MnHg$_{2}$MgTe$_{4}$ [P$\bar{4}$m2] was studied in r2SCAN (remark: not the ground state), where its net moment equals 0.62 μB/atom.
Within PBEsol, Pt$_{2}$PdFe [P4/mmm] (uniaxial [110] strain of -0.75%) is found to have a net moment of 1.06 μB/atom.
Within AM05, AuV [P4/nmm] is found to have a net moment of 0.24 μB/atom.
Within WC, Heusler Co$_{2}$FeGe [Fm$\bar{3}$m] (uniaxial [110] strain of -1.2%) is found to have a net moment of 1.35 μB/atom. In the lab, unstrained Co2FeGe (Fm-3m) shows a saturation moment per atom of 1.39 μB (at 4.2 or 5 K).
Within r²SCAN+rVV10, Cu$_{2}$IrCo$_{3}$Ba$_{2}$ [Pm] is found to have a net moment of 0.56 μB/atom.
Within PBEsol+SOC, CrCe$_{3}$N [Pm$\bar{3}$m] (with the lattice vectors of Ce$_{3}$AlN) is found to have a net moment of 0.41 μB/atom.
Co$_{5}$WTi$_{4}$ [P4/mmm] was studied in PBEsol (remark: doubtful), where its net moment equals 0.02 μB/atom.
Within PBEsol, GaNiFeMn [F$\bar{4}$3m] (at p = 5 GPa) is found to have a net moment of 1.00 μB/atom. In experiments on GaNiFeMn (F-43m) at ambient pressure, the saturation moment per atom is 0.8625 μB (5 K, SQUID magnetometry).